First-principles data

Q: What does r2SCAN give for a neutral B interstitial in Co7Al [Fm-3m] (32-atom cell)?
A: The electronic DOS in a window of about ±0.4 eV centered on the Fermi energy is 0.764 states/eV per atom, the spin polarisation in the vicinity of the Fermi level is -62.11 % and the highest spin magnetic moment among all atomic sites is 1.930 μB.

Task: estimate the BEEF-vdW result for Sb₆Sc₅Zr [C2/m, No. 12].
Answer: electronic DOS in a window of about ±0.4 eV centered on the Fermi energy 0.329 states/eV per atom

Q: What does LDA give for AlS₃Y₄ [Cmmm, No. 65]?
A: The electronic DOS in a window of about ±0.4 eV centered on the Fermi energy is 0.381 states/eV per atom.

Task: estimate the rVV10 result for a neutral Ta-on-Sn antisite defect in SnTa₃ [P4/mmm, No. 123] (32-atom supercell).
Answer: electronic DOS in a window of about ±0.4 eV centered on the Fermi energy 0.713 states/eV per atom

Task: estimate the PBEsol result for Ge substituting for Sb in Sc4CuC2Sb [P-6m2] (1 in 4).
Answer: electronic DOS in a window of about ±0.4 eV centered on the Fermi energy 0.489 states/eV per atom

Q: What does PBEsol give for Fe₆Ge₆Mg [P6/mmm, No. 191]?
A: The electronic DOS in a window of about ±0.4 eV centered on the Fermi energy is 0.807 states/eV per atom, the spin polarisation in the vicinity of the Fermi level is -51.72 % and the highest spin magnetic moment among all atomic sites is 1.311 μB.
Experiment gives it an ordered moment of 1.59 μB (for Fe, powder neutron diffraction).

Task: estimate the LDA result for substitutional S on the P site in BaP₂Pd₂Sr [P-3m1, No. 164] (substitution level 1/8) (remark: doubtful).
Answer: electronic DOS in a window of about ±0.4 eV centered on the Fermi energy 0.545 states/eV per atom

Q: What does MVS give for AuSbTe₂ [Cmmm, No. 65]?
A: The electronic DOS in a window of about ±0.4 eV centered on the Fermi energy is 0.396 states/eV per atom.

Task: estimate the r2SCAN result for a neutral Sr interstitial in Ba5Sr4 [I4/mmm] (27-atom cell).
Answer: electronic DOS in a window of about ±0.4 eV centered on the Fermi energy 1.398 states/eV per atom

Task: estimate the PBEsol result for Ag5Al7 [Pm].
Answer: electronic DOS in a window of about ±0.4 eV centered on the Fermi energy 0.318 states/eV per atom

Q: What does r²SCAN+SOC give for Sn substituting for Ga in PdNiCuGa [I-4m2] (1 in 8)?
A: The electronic DOS in a window of about ±0.4 eV centered on the Fermi energy is 0.335 states/eV per atom.

Q: What does SG4 give for CuAl7 [Fm-3m]?
A: The electronic DOS in a window of about ±0.4 eV centered on the Fermi energy is 0.373 states/eV per atom.